First-principles data

Crystal	Symmetry	Case	measured	Theory	Remark	Result
BaAuSn (011) surface	Imm2, no. 44	-	-	r²SCAN	-	E_surf 0.48 J m⁻²
Ta2Ga3Al3	P-4m2, no. 115	-	-	r²SCAN	-	E_f -0.32 eV per atom
stannite Cu2CdSiTe4	I-42m, no. 121	-	-	an optimally tuned hybrid (PBE-based)	-	tuned short-range exact-exchange mixing parameter 31.4 %; ⟨r²⟩ − ⟨r⟩² of the Wannier function used for tuning 3.48 Å²
CaC2-III	C2/m	-	density = 2.17 g/cm³ (III, X-ray density)	r²SCAN	-	crystal density 2.19 g/cm³; decomposition energy ΔEd (compound minus competing phases) 92 meV/atom
zinc fluorotitanate	R-3, no. 148	temperature: 300	-	Boltzmann equation in PET-MAD, on a structure that the potential relaxed and DFT didn't	-	relative weight of the Wigner coherence term in κ_lat at 300 K (BTE with an ML interatomic potential) 14.86 %; fraction of the scattering of heat-carrying phonons arising from four-phonon (4ph) processes at 300 K in a Boltzmann transport calculation with a machine learning interatomic potential (MLIP) 19.3 %; mean free path above which phonons carry half of the heat at 300 K (Boltzmann transport, machine-learned potential) 6.6 nm; κ_lat (a axis, 300 K, MLIP-BTE) 2.74 W/(m·K); lattice thermal conductivity along the b axis at 300 K from the Boltzmann transport equation with a machine-learning potential 2.74 W/(m·K); κL along c at 300 K (MLIP-BTE) 3.59 W/(m·K)
Ti4Ir3	I4/mmm	(112) surface	-	r²SCAN	-	E_surf 2.12 J m⁻²
anti-Th3P4-type Nd4Sb3	-	-	-	r²SCAN	-	r2SCAN plasma frequency 2.35 eV; electrical resistivity of a square nanowire 8 nm wide at 300 K (r2SCAN) 166.6 uOhm cm; electrical resistivity due to phonon scattering at 77 K, calculated with Ziman's formula and the r2SCAN functional 29.43 uOhm cm; Drude relaxation time at 300 K (r2SCAN) 6.3 fs; phonon-limited temperature coefficient of resistivity α (r2SCAN, 300 K) 0.344 % per K; resistivity anisotropy ρ_max/ρ_min (r2SCAN) 1.00
MgNb2N3 (11-21) surface	P63/mcm, no. 193	-	-	r²SCAN	-	E_surf 2.49 J m⁻²
wurtzite cadmium monosulfide	-	-	volume = 25.12 Å³/atom (diffraction)	r2SCAN+rVV10	-	volume 25.0 A^3/atom
Ba3CaO4 (0001) surface	R-3c, no. 167	-	-	r²SCAN	perhaps lowered by a distortion	E_surf 0.41 J m⁻²
Y4C7	P21/c, no. 14	-	-	r²SCAN	-	bulk modulus B0 118 GPa
V8Mo4Cr	C2/m	-	-	r²SCAN	-	crystal density 7.83 g/cm³; decomposition energy ΔEd (compound minus competing phases) 31 meV/atom; atomisation energy per atom 4.94 eV per atom; electronic density of states at the Fermi level N(EF) 1.03 per eV per atom
B2 CoGa	-	-	-	r²SCAN	-	metric chroma (C*) 6; CIELAB lightness 74; a* value 0.00; b* component in CIE L*a*b* color space 6; lowest principal plasma energy 3.57 eV; ratio of the second-largest to the largest principal plasma energy 1
wolframite-type scandium orthoniobate	P2/c, no. 13	-	-	r2SCAN+rVV10	-	crystal density 4.84 g/cm³; decomposition energy ΔEd (compound minus competing phases) -54 meV/atom; atomisation energy per atom 7.12 eV per atom
Ag2HgSiSe2S2	C2, no. 5	-	-	G0W0 with spin-orbit coupling	-	calculated band-gap energy 1.32 eV
Al2VO5	Cmcm	-	-	r2SCAN+U with independent particles and r2SCAN+U's gap	-	ε∞ (IPA) 4.52; abs. coeff. (589 nm) 0.60 per μm; theoretical maximum solar cell efficiency for a film 30 nm thick 1.3 %